{"formula": "La-Cu compound LaCu2", "sg": "P6/mmm", "xc": "vdW-DF2", "lattice parameter a [angstrom]": 4.472, "c [angstrom]": 3.976, "measured": "a = 4.346, c = 3.807 Å (diffraction)"}